First-principles data

compound & symmetry & system & theory & result & experimental value \\
\hline
rock-salt PbTe & Fm-3m & - & DFT-PBE & bulk modulus B0 38 GPa & bulk modulus 39.8 GPa \\
Ge3Si & P-4m2 & - & SevenNet-0 (machine-learned potential) & bulk modulus B0 59 GPa & - \\
Ni2AsCl & P4mm & keeping the Cu2AsCl lattice & DFT (LDA) & DOS near EF (about ±0.2 eV) 0.924 states/eV per atom; mean Fermi velocity ⟨vF⟩ 2.103 10⁵ m/s & - \\
ordered TiS1.75Se0.25 & R3m & - & DFT-PBE & formation energy per atom -1.3 eV/atom & - \\
Ge3C & R3m & - & GFN1-xTB (tight binding) & cell volume per atom 19 Å³/atom & - \\
WS2 & P6_3/mmc & +2% biaxial (0001) strain at constant perpendicular cell length & PET-OMat-S+D3(BJ) (machine-learned potential) & minimum optical phonon frequency ω_min at the Γ point (imaginary modes negative) 20.77 cm^-1 & - \\
ε-GaSe & - & - & r²SCAN+D3(BJ) & formation energy per atom -0.7 eV/atom & formation enthalpy -159 kJ/mol (298 K) \\
delta-Ni3Sb & - & uniaxial strain ∥ [001]: -2% & PET-OMAD-S (machine-learned potential) & cell volume per atom 12 Å³/atom & unstrained Ni3Sb (Pmmn): volume 13.02 Å³/atom (diffraction) \\